Simulation summary

With r²SCAN, we obtain for AlMoO2(OH)2 in Fdd2, #43 an atomic volume of 8.2 Å^3/atom.

Calculations on Zr5Ta3N4 in P4mm, #99 with r²SCAN yield an atomic volume of 14.7 Å^3/atom.

Calculations on Zr5Pt3Ga in P63/mcm, #193 with r²SCAN yield an atomic volume of 19.3 Å^3/atom.

With r²SCAN+rVV10, we obtain for Ca5Pd3Sb2 in R-3m, #166 an atomic volume of 23.7 Å^3/atom.

With PBE, we obtain for Cs6RbPdTe2 in P-1, #2 an atomic volume of 61.2 Å^3/atom.

With r²SCAN, we obtain for NaBa2AgH6 in Fm-3m, #225 an atomic volume of 14.7 Å^3/atom.

With r²SCAN+rVV10, we obtain for CsVN2 in C2/c an atomic volume of 22.1 Å^3/atom.

Calculations on Sr2CoAlO5 in Cc, #9 with r²SCAN yield an atomic volume of 13.1 Å^3/atom.

Calculations on Th3P4-type U3As4 with r²SCAN yield an atomic volume of 22.8 Å^3/atom.

With r²SCAN+U, we obtain for LiNiCrO4 in Imma, #74 an atomic volume of 9.6 Å^3/atom.

With r²SCAN, we obtain for CsBaF3 in Pnma, #62 an atomic volume of 24.6 Å^3/atom.

With PBE, we obtain for Pt2ZrGa in P63/mmc, #194 an atomic volume of 17.6 Å^3/atom.

Calculations on cubic perovskite CsEuF3 with r²SCAN yield an atomic volume of 21.8 Å^3/atom.

With r²SCAN, we obtain for HfTi3C4 in Cmmm, #65 an atomic volume of 10.8 Å^3/atom.

With r²SCAN+rVV10, we obtain for K2Tl3Mo2I11 in C2/m an atomic volume of 42.0 Å^3/atom.

Calculations on Cu3CrF12 in R-3, #148 with r²SCAN+U yield an atomic volume of 11.7 Å^3/atom.

With r²SCAN, we obtain for ThPtC6 in P-3m1, #164 an atomic volume of 12.4 Å^3/atom.

Calculations on NiZrSe2 in P3m1, #156 with r²SCAN yield an atomic volume of 19.5 Å^3/atom.

Calculations on Ba3LaBi2 in P4/mmm, #123 with PBE yield an atomic volume of 42.9 Å^3/atom.

Calculations on La3Ga in Pm-3m, #221 with r²SCAN yield an atomic volume of 30.0 Å^3/atom.

Calculations on LuBiB2O6 in P21/c, #14 with r²SCAN yield an atomic volume of 11.1 Å^3/atom.

Calculations on BaAgF6 in P-1, #2 with r²SCAN yield an atomic volume of 14.4 Å^3/atom.

With r²SCAN, we obtain for Cu2ZnO3 in I-4m2, #119 an atomic volume of 11.1 Å^3/atom.

Calculations on Hf2SnS5 in C2/m, #12 (spin-paired calculation) with PBE yield an atomic volume of 30.5 Å^3/atom.

With r²SCAN, we obtain for ThCo2Ni3 in P6/mmm, #191 an atomic volume of 14.0 Å^3/atom.

With r²SCAN+U, we obtain for Li2Ni3O3F2 in I4/mmm, #139 an atomic volume of 8.8 Å^3/atom.

Calculations on ScAgSn in P-62m, #189 with r²SCAN yield an atomic volume of 21.3 Å^3/atom. In the lab, ScAgSn (P-62m) shows a volume of 20.94 Å³/atom (293 K, diffraction).

Calculations on BaRh6B4 in P6/mmm, #191 (spin-paired calculation) with r²SCAN yield an atomic volume of 14.4 Å^3/atom.

Calculations on Mn4SbTe3 in P-43m, #215 with r²SCAN yield an atomic volume of 31.1 Å^3/atom.

Calculations on antiperovskite Mg3AsN with HSEsol yield an atomic volume of 14.6 Å^3/atom.

With r²SCAN+rVV10, we obtain for Cs6SbAs in R-3m, #166 an atomic volume of 44.2 Å^3/atom.

Calculations on La2Ru2I in P63/mmc with r²SCAN+rVV10 yield an atomic volume of 28.7 Å^3/atom.